- MgYZn (space group Pnma): r2SCAN V/N 22.2 Å³/atom
- CoS3TlZr (space group P21/m): r2SCAN V/N 22.6 Å³/atom
- Mg2Pd9Sn (space group P4/mmm): r2SCAN V/N 15.5 Å³/atom
- NaO5PZr (space group C2/c): r2SCAN V/N 12.8 Å³/atom
- Np3O14Rb2Te2 (space group P-1): r²SCAN+U V/N 17.9 Å³/atom
- SeS2 (space group C2): r²SCAN+rVV10 V/N 25.4 Å³/atom
- BaNbO3 (space group P63/mmc): r2SCAN V/N 14.6 Å³/atom [lab value: BaNbO3 (Pm-3m): volume 13.18 Å³/atom (diffraction)]
- La5Si3C (space group P63/mcm): r2SCAN V/N 27.1 Å³/atom